Calculated properties

Q: What does LDA (VWN) give for ScAgCuSn (F-43m)?
A: The density of states within about 0.2 eV of the Fermi level is 0.348 states/eV per atom and the mean Fermi velocity is 7.208 10⁵ m/s.

Q: What does DFT (PBEsol) give for Ag3NO3S (R3c)?
A: The mean electron effective mass is 0.69 electron masses.

Q: What does HSE06 hybrid DFT give for LaYAgZn (F-43m)?
A: The volume is 25.9 Å³ per atom.

Task: estimate the HSE06 hybrid DFT result for Ba2Zn4Al2SiGe (Amm2) (-0.75% uniaxial strain along [001]).
Answer: volume 21.9 Å³ per atom

Task: estimate the MACE-MPA-0 (machine-learned potential) result for AuInS2 (R-3m).
Answer: bulk modulus 63 GPa

Q: What does r2SCAN meta-GGA give for AgCu2AsSe4 (I-42m)?
A: The density is 5.707 g/cm³, the mean distance to the nearest neighbour is 2.430 Å, the lattice constant a is 5.804 Å, the lattice constant c is 10.81 Å and the mean distance from the As site to its 4 nearest neighbours is 2.413 Å.

Q: What does r2SCAN meta-GGA give for KAuICl (Cm)?
A: The highest zone-centre vibration of the computed cell is 308.4 cm⁻¹ and the energy of mixing from KAuCl2 and KAuI2 in the R-3m structure is 3.348 meV/atom.

Q: What does DFT (PBEsol) give for Zr4InC2S (P-6m2)?
A: The volume is 16.5 Å³ per atom.

Task: estimate the PET-OMAD-S (machine-learned potential) result for Ti6Ga2As (P-62m).
Answer: elastic constant C44 72.75 GPa, Poisson's ratio (Hill average) 0.330, longitudinal speed of sound in a polycrystal 5.621 km/s, transverse speed of sound in a polycrystal 2.835 km/s and elastic Debye temperature 375.8 K

Q: What does HSE06 hybrid DFT give for MgHgZn3S3Te2 (Cm) (remark: without LO-TO splitting)?
A: The highest zone-center phonon frequency is 335 cm⁻¹.

Q: What does r2SCAN meta-GGA give for Rh2B (Pnnm)?
A: The density of states within about 0.2 eV of the Fermi level is 0.787 states/eV per atom, the Drude plasma energy (mean over directions) is 4.753 eV and the resistivity times mean free path, ρλ (mean over directions) is 9.533 10⁻¹⁶ Ω m².

Task: estimate the vdW-DF result for rock-salt tin(II) selenide (Fm-3m).
Answer: volume 30.6 Å³ per atom
When it is measured, the volume is 27.27 Å³/atom (diffraction).

Q: What does DFT-LDA give for Ge2Si2C (R3m) (+1.2% biaxial strain in the (0001) plane)?
A: The density of states within about 0.2 eV of the Fermi level is 0.107 states/eV per atom, the energy relative to the unstrained cell is 2.750 meV/atom and the mean in-plane stress, positive in tension is 2.344 GPa.

Q: What does LDA+U give for BaSrZnTeO6 (F-43m)?
A: The Poisson's ratio (Hill average) is 0.281, the longitudinal speed of sound in a polycrystal is 6.080 km/s, the transverse speed of sound in a polycrystal is 3.358 km/s and the elastic Debye temperature is 479.4 K.

Q: What does WC give for Heusler NbCo2Al (-0.8% biaxial strain in the (001) plane)?
A: The net magnetic moment is 0.47 μB per atom.
Experiment gives unstrained NbCo2Al (L2_1, Fm-3m) a saturation moment per atom of 0.338 μB.

Task: estimate the SevenNet-0 (machine-learned potential) result for KHBr2 (R-3m).
Answer: volume 37.2 Å³ per atom

Q: What does BEEF-vdW give for SrGaP (P3m1)?
A: The elastic constant C13 is 26.09 GPa, the elastic constant C33 is 57.77 GPa, the elastic constant C44 is 32.85 GPa, the Poisson's ratio (Hill average) is 0.235, the longitudinal speed of sound in a polycrystal is 4.237 km/s and the transverse speed of sound in a polycrystal is 2.493 km/s.

Q: What does HISS give for In2Ga2AsP2Sb (P2) (-2% biaxial strain in the (100) plane)?
A: The volume is 24.6 Å³ per atom.

Task: estimate the DFT (PBEsol) result for HfNbSi2As2 (P4mm).
Answer: resistivity times mean free path, ρλ (in the basal plane) 17.69 10⁻¹⁶ Ω m², resistivity times mean free path, ρλ (along c) 76.94 10⁻¹⁶ Ω m², Poisson's ratio (Hill average) 0.224, longitudinal speed of sound in a polycrystal 5.974 km/s, transverse speed of sound in a polycrystal 3.564 km/s and elastic Debye temperature 461.2 K

Q: What does r²SCAN+D3(BJ) give for CsZnAs (C2/m)?
A: The calculated smallest direct gap is 1.413 eV.

Q: What does N12 give for MgFe2O3 (C2/m) (at 4.5 GPa) (remark: not the ground state)?
A: The density of states within about 0.4 eV of the Fermi level is 0.622 states/eV per atom and the largest spin moment on one atom is 3.289 μB.

Q: What does r2SCAN meta-GGA give for V2Pd (P4/nmm)?
A: The formation energy is -0.20 eV per atom.

Q: What does DFT (PBEsol) give for MgY2Rh2 (Immm) (at 3 GPa)?
A: The volume is 19.7 Å³ per atom.

Task: estimate the HSE12s result for chlorine (P21/c).
Answer: calculated smallest direct gap 3.932 eV

Q: What does r²SCAN+rVV10 give for L12 NbRu3 (Pm-3m) (-1.6% biaxial strain in the (111) plane)?
A: The calculated band gap is 0.00 eV.
When unstrained NbRu3 (phase not stated) is measured, the band gap is 0 eV (a metal, no gap).

Task: estimate the HSE06 hybrid DFT result for B2 IrAl (-2.25% uniaxial strain along [001]) (remark: without LO-TO splitting).
Answer: highest zone-center phonon frequency 300 cm⁻¹

Q: What does HSE06 hybrid DFT give for Al3GaS6 (P1) (remark: doubtful: it includes the strain energy of another functional's geometry)?
A: The energy of mixing from Ga2S3 and Al2S3 in the Cc structure is 1.432 meV/atom.

Q: What does optB88-vdW give for TiRh7 (Fm-3m)?
A: The formation energy is -0.34 eV per atom.

Task: estimate the r2SCAN meta-GGA result for K2NaLuF6 (I4/m).
Answer: calculated band gap 6.38 eV

Task: estimate the r²SCAN+SOC result for CoNi3Cu2Sn2 (Fmmm).
Answer: density of states within about 0.2 eV of the Fermi level 0.422 states/eV per atom

Q: What does r²SCANh+SOC give for Mg5SSe4 (Immm)?
A: The calculated smallest direct gap is 3.004 eV.

Q: What does r2SCAN meta-GGA give for RhCu (R-3m) (on the lattice of PtCu) (remark: doubtful: the cells may be in different spin or electronic states, so their differences needn't come from the stated change)?
A: The density of states within about 0.2 eV of the Fermi level is 1.101 states/eV per atom, the mean Fermi velocity is 3.892 10⁵ m/s, the Drude plasma energy (mean over directions) is 6.687 eV, the Drude plasma energy (in the basal plane) is 7.229 eV, the Drude plasma energy (along c) is 5.442 eV and the resistivity times mean free path, ρλ (mean over directions) is 6.026 10⁻¹⁶ Ω m².